[DFT (PBEsol)] ordered V₆Mo₀.₅W₀.₅Mn (I4/mmm, tetragonal): calculated band-gap energy = 0.00 eV
[DFT-LDA] Mo₂Zn₉Al₃ (P3̄m1, trigonal): N(E) within ~0.4 eV of EF = 0.274 states/eV per atom
[rev-vdW-DF2] Sn3O4 (P21/c), sheet, 2 layers: ionisation energy = 5.29 eV
[r2SCAN meta-GGA] Pd3Cu (P63/mmc), (0001) surface, 6.7 Å film (remark: doubtful): N(E) within ~0.2 eV of EF = 1.354 states/eV per atom
[r2SCAN meta-GGA] CaLa₂O₂ (I4/mmm, tetragonal): cell volume per atom = 31.3 A^3/atom
[r2SCAN meta-GGA] YAgIn₅ (P4/mmm, tetragonal), aluminum substituting for indium (Al_{In}) (12-fold site), 10% Al: a = 4.782 Å, unit cell dimension c = 7.355 Å, mean distance between the dopant and its 12 nearest neighbours = 3.225 Å, relative variation of the volume per atom = -2.224 %
[HSE06 hybrid DFT] Sc4RhPd2Ga (R-3m): N(E) within ~0.4 eV of EF = 0.423 states/eV per atom
[r2SCAN meta-GGA] LiBC (P-6m2): N(E) within ~0.4 eV of EF = 0.041 states/eV per atom, arithmetic mean of the Voigt and Reuss shear moduli = 125.5 GPa, isotropic Young's modulus in the Voigt–Reuss–Hill (VRH) scheme = 297.8 GPa, second-order elastic constant C11 = 666.6 GPa, second-order elastic constant C12 = 92.05 GPa, second-order elastic constant C13 = -14.45 GPa
[SOGGA] CdBi₂ (I4₁22, tetragonal), gallium substituting for cadmium (Ga_{Cd}), 1 in 8 (remark: doubtful: it includes the strain energy of another functional's geometry): ΔE_sub = 0.05 eV
[r²SCAN+SOC] NbWMo₄ (100) (Cmm2, orthorhombic), 6.3 Å film: N(E) within ~0.2 eV of EF = 0.925 states/eV per atom
[r2SCAN meta-GGA] Sc₂IrBiO₈ (Cmmm, orthorhombic), neutral bismuth-on-scandium antisite defect (Bi_{Sc}), 24-atom cell, from the pure elements (remark: not the ground state; doubtful): defect formation enthalpy ΔHf = 7.29 eV
[r²SCAN-L] ScCu2Al (Fm-3m): N(E) within ~0.4 eV of EF = 0.391 states/eV per atom
[DD-PBE0] HfTi₂GeO₈ (Pm, monoclinic), neutral vacant oxygen site (Vac_{O}) (site 7 of 8), 24-atom cell: calculated largest energy gap near the Fermi level = 3.290 eV, calculated HOMO-LUMO gap = 2.589 eV
[HSE12s] BaH₄O₂Br₂ (001) (C2/c, monoclinic), 7.6 Å film (remark: doubtful: it includes the strain energy of another functional's geometry): surface energy = 0.15 J/m^2
[AM05] LiNbO3-type lithium metatantalate, barium substituting for tantalum (Ba_{Ta}), 1 in 8 (remark: doubtful: it includes the strain energy of another functional's geometry): ΔE_sub = 9.67 eV
[SevenNet-0 (machine-learned potential)] Ag₈Cu (001) (C2/m, monoclinic), 10.7 Å film: surface energy = 0.86 J/m^2
[HSE06 hybrid DFT] YPdGe₂ (001) (Cmcm, orthorhombic), 4.3 Å film: work function = 4.37 eV
[HISS] LaCu₂P₂ (100) (I4/mmm, tetragonal), 11.6 Å film: work function = 4.15 eV
[DFT (PBEsol)] inverse Heusler Mn₂CoGa, copper substituting for manganese (Cu_{Mn}) (next to 4 Co and 4 Mn), 1 in 16 (remark: doubtful): a = 5.675 Å, mean distance between the dopant and its 8 nearest neighbours = 2.471 Å, relative variation of the volume per atom = 0.603 %
[r2SCAN meta-GGA] Ag₃PSe₄ (I4̄2m, tetragonal): electron effective mass = 0.11 mₑ
[WC] Ta₅W₄Cu (101) (P4/mmm, tetragonal), 12.6 Å film (remark: doubtful: it includes the strain energy of another functional's geometry): surface energy = 3.63 J/m^2
[r²SCAN+SOC] Ta₂W₄Mo (R3̄m, rhombohedral), neutral hydrogen in an interstitial position (Hᵢ), 28-atom cell: N(E) within ~0.4 eV of EF = 0.352 states/eV per atom
[DFT (PBEsol)] BaMn3As3 (P63/m), (0001) surface, 8.2 Å film: surface energy = 1.09 J/m^2
[DFT (PBEsol)] Mn₂Pt₅Zn (100) (Pbam, orthorhombic), 13.6 Å film: N(E) within ~0.2 eV of EF = 0.670 states/eV per atom, spin polarisation in the vicinity of the Fermi level = 24.95 %, highest spin moment of any atom = 4.040 μ_B
[M06-SX] Sr2SnO4 (Cmce): calculated largest energy gap near the Fermi level = 5.149 eV, calculated HOMO-LUMO gap = 5.149 eV [measured: optical gap 4.6 eV (roughly, at an unstated temperature, by optical absorption)]
[r²SCAN+SOC] Pd₆AlSn₂ (P6̄2m, hexagonal), zinc substituting for tin (Zn_{Sn}), 8.33% Zn: N(E) within ~0.4 eV of EF = 0.336 states/eV per atom
[DFT (PBEsol)] Ti₂Zn₅Si (100) (Pbam, orthorhombic), 5.5 Å film: N(E) within ~0.2 eV of EF = 0.716 states/eV per atom
[DFT (PBEsol)] 1T-palladium ditelluride, zirconium substituting for palladium (Zr_{Pd}), 1 in 9: ΔE_sub = -0.31 eV
[r2SCAN meta-GGA] SrAs (P-6m2), (11-20) surface, 14.4 Å film: ionisation energy = 2.50 eV
[v2-sregTM] SnSi₆C (P3m1, trigonal) (remark: doubtful: the k-mesh, or the interpolation on it, may be too coarse): N(E) within ~0.4 eV of EF = 0.147 states/eV per atom
[r²SCAN+D3(BJ)] ZrP₂O₆F₂ (P3̄, trigonal), neutral vacant phosphorus site (Vac_{P}), 33-atom cell: calculated largest energy gap near the Fermi level = 1.959 eV, calculated HOMO-LUMO gap = 1.959 eV
[r2SCAN meta-GGA] CsRhSe2 (P-3m1): a = 3.883 Å, unit cell dimension c = 7.901 Å, volumetric mass density = 6.338 g cm⁻³, mean nearest-neighbor separation = 2.795 Å, shortest interatomic contact = 2.544 Å